Simulation summary

tetragonal PtTe (1 0 1) surface (P42/mmc), slab thickness = 10.2 Å; r2SCAN; avg. NN distance rNN 2.552 Å; slab thickness between the outermost nuclei 8.317 Å; shortest interatomic contact 2.494 Å
orthorhombic In3Al3B2N8 (Cmm2), Sn at the In position (site 2 of 2), 1 in every 6 substituted; SCAN+rVV10; theoretical largest energy gap near the Fermi level 0.445 eV; theoretical occupied-unoccupied gap 0.086 eV
Hf2AlGe4 (P-4m2), Zr substituting for Hf, 1 in 8; HSE06; ΔE_sub -0.40 eV
Pd2AuGa2 (P4/mbm), Cd substituting for Au, 1 in 6; r2SCAN (remark: doubtful); density of states within about 0.4 eV of the Fermi energy 0.255 states/eV per atom
rhombohedral hexalithium uranate (R-3m), Cl at the O position, 1 in every 24 substituted; PBEsol; total spin moment per cell 1 μB; highest spin magnetic moment among all atomic sites 0.523 μB
monoclinic Zn12In (C2/m), neutral Zn vacancy (site 3 of 3), supercell of 26 atoms, under indium-rich conditions; HSE06 (remark: doubtful: it includes the strain energy of another functional's geometry); defect formation energy 0.12 eV
Pt3AgCu8, (001)-oriented film, t_film ≈ 13 Å, surface ∥ parent {111}_cubic, outermost Cu → Co; HSE06 (remark: doubtful: the cells may differ in a second way, such as a distortion that only some of them made, so their differences needn't come from the stated change); density of states within about 0.2 eV of the Fermi energy 0.298 states/eV per atom
Hf2CrIr (P4/mmm); PBEsol+SOC; net magnetization 0.24 μB per atom
Fe2CoNi (Cm), neutral Fe-on-Ni antisite, 36-atom cell, from the pure elements; PBEsol; defect formation energy -0.02 eV
tetragonal IrRh2Pt (1 1 0) surface (P4/mmm), slab thickness = 5.7 Å; HSE06; density of states within about 0.2 eV of the Fermi energy 0.802 states/eV per atom
rhombohedral Sc2InGaO6 (R3), neutral In vacancy, 40-atom supercell, referenced to the pure elements; r2SCAN; defect formation energy 8.26 eV
HfPd6Zn5 (Cmmm); HSE12; density of states within about 0.4 eV of the Fermi energy 0.224 states/eV per atom
tetragonal Heusler FeRh2Sn; r2SCAN; formation energy -0.38 eV/atom
rhombohedral Y3BiC6N12 (R3); MACE-MPA-0 (machine-learned potential); S-wave velocity of the polycrystalline material 2.658 km/s; Debye temperature from elastic wave velocities 349.9 K
monoclinic Hf2Sn2PtSe10 (Cm); rVV10; formation energy -0.68 eV/atom
Sr2LuBiO6 (P21/c), Y substituting for Lu, 1 in 4; HSE06; theoretical largest energy gap near the Fermi level 3.644 eV; theoretical occupied-unoccupied gap 3.644 eV
tetragonal HfPt2Si2 (1 0 0) surface (I4/mmm), slab thickness = 3.9 Å; r2SCAN; density of states within about 0.2 eV of the Fermi energy 0.368 states/eV per atom
TaFe4In (F-43m), neutral Fe-on-Ta antisite, 24-atom cell; HSE06; total spin moment per cell 41.8 μB; highest spin magnetic moment among all atomic sites 3.077 μB
tetragonal LuCrO4 (I41/amd); r2SCAN; density of states within about 0.4 eV of the Fermi energy 0.335 states/eV per atom; DOS spin polarization near EF 99.85 %; highest spin magnetic moment among all atomic sites 0.877 μB
tetragonal Fe4MnSi7 (I4/mmm), middle pair; PBEsol; density of states within about 0.4 eV of the Fermi energy 0.446 states/eV per atom; DOS spin polarization near EF 17.01 %; total spin moment per cell 7.679 μB; highest spin magnetic moment among all atomic sites 2.956 μB; pair interaction energy E_int (negative values indicate attraction) 0.506 eV
Ba2MgAg3Sn4 (P-4m2), neutral N interstitial, 30-atom cell, from the pure elements; PBEsol; defect formation energy 0.82 eV
orthorhombic Mn2Co3Si (Cmmm); r2SCAN; unit-cell parameter a 3.971 Å; b-axis length 11.97 Å; lattice parameter c 5.630 Å
monoclinic Ba2CaUO6 (0 1 0) surface (P21/c), slab thickness = 9.1 Å; r2SCAN; electron affinity 3.29 eV
monoclinic BaSrGeAs2 (P21); mBJ; average electron effective mass 0.58 m0
Ga8PAs4Sb3 (Cm), neutral Sb vacancy (site 3 of 3), 32-atom cell; r2SCAN+D3(BJ)-ATM; theoretical occupied-unoccupied gap 0.000 eV
alpha-MoO3 (Pnma), Pd substituting for Mo, 25% Pd; HSE06; theoretical largest energy gap near the Fermi level 0.525 eV; theoretical occupied-unoccupied gap 0.525 eV; total spin moment per cell 2 μB; highest spin magnetic moment among all atomic sites 0.826 μB; vs experiment: undoped MoO3 (orthorhombic alpha-MoO3, Pnma): band gap 3.2 eV
orthorhombic Sc3CP (Cmcm); HSE06 (remark: doubtful: the average over energy may be far from the value at the Fermi level itself, and can even change the other way); density of states within about 0.4 eV of the Fermi energy 0.504 states/eV per atom
Hf3Fe2In (P4/mmm); r2SCAN+rVV10; theoretical electronic band gap 0.00 eV
tetragonal Cu8Sn (1 1 0) surface (I4/mmm), slab thickness = 11.0 Å; r2SCAN+D3(BJ); density of states within about 0.2 eV of the Fermi energy 0.321 states/eV per atom
trigonal ordered InP0.5Sb0.5 (P3m1), neutral In on the P site (site 2 of 3), 36-atom supercell, referenced to the pure elements; PET-OMat-S+D3(BJ) (machine-learned potential); defect formation energy 1.56 eV
monoclinic InGa2Al2Sb5 (Cm), Pb at the Ga position (site 1 of 2), 1 in every 6 substituted; r2SCAN (remark: doubtful); ΔE_sub 1.12 eV
tetragonal Ir5Ge7 (I4mm); r2SCAN; unit-cell parameter a 8.026 Å; lattice parameter c 6.139 Å